DFT results

B3LYP predicts that MnGa4 [Im-3m, No. 229] has a heat of formation of -0.05 eV/atom.

PBE+D3 gives β-dimolybdenum nitride a heat of formation of -0.34 eV/atom. When Mo2N (I41/amd) is measured, the formation enthalpy is -81.89 kJ/mol, or -0.2829 eV/atom (powder, 298 K, combustion calorimetry).

r2SCANh gives WOF4 [P-1] a heat of formation of -2.77 eV/atom. Experimentally, WOF4 (C2/m) has a formation enthalpy of -1394.4 kJ/mol, or -2.4087 eV/atom (298.15 K).

BLYP gives TbB2 [P6/mmm] a heat of formation of -0.47 eV/atom.

PBE+D3 predicts that CsCl-type thallium chloride (remark: D3 may have made this false) has a heat of formation of -1.11 eV/atom. When TlCl (Pm-3m) is measured, the formation enthalpy is -1.07 eV/atom (298 K).

rVV10 gives cobalt phosphorus trisulfide (CoPS3) [C2/m, No. 12] a heat of formation of -0.25 eV/atom.

revTPSS gives Ni3B [Pnma] a heat of formation of -0.28 eV/atom. Experiment gives Ni3B (Pnma) a formation enthalpy of -88.9 kJ/mol (orthorhombic, 298 K).

r2SCAN+rVV10, corrected for spin-orbit coupling gives rhombohedral bismuth ferrite [R3c, No. 161] a heat of formation of -1.45 eV/atom.

PBE+D3 predicts that thallium(I) sulfide (Tl2S) [R3, No. 146] has a heat of formation of -0.35 eV/atom. Experiment gives Tl2S (R-3) a formation enthalpy of -22.7 kcal/mol, or -0.328 eV/atom (298 K).

revPBE+D3 gives LaAuSb2 [P4/nmm, No. 129] a heat of formation of -0.81 eV/atom.

r2SCAN gives α-InCl [P213] a heat of formation of -0.98 eV/atom. In experiments on it, the formation enthalpy is -186.2 kJ/mol, or -0.9649 eV/atom (298.15 K).

PET-OMat (a learned potential that was trained on PBE), at its own relaxed structure and not DFT's predicts that indium fluoride (InF3) [R-3c, No. 167] has a heat of formation of -2.49 eV/atom. When it is measured, the formation enthalpy is -1189 kJ/mol.

r2SCANh gives VMoO5 [P4/n] a heat of formation of -2.33 eV/atom.

r2SCAN+D4 predicts that zinc-blende indium antimonide [F-43m, No. 216] has a heat of formation of -0.23 eV/atom. In the lab, it shows a formation enthalpy of -30.5 kJ/mol (zincblende, 300 K).

HSE06 predicts that CaTa4O11 [P6_322, No. 182] has a heat of formation of -3.05 eV/atom.

SCAN gives galena (lead sulfide) [Fm-3m, No. 225] a heat of formation of -0.58 eV/atom. In experiments on it, the formation enthalpy is -98.3 kJ/mol (galena, 298.15 K).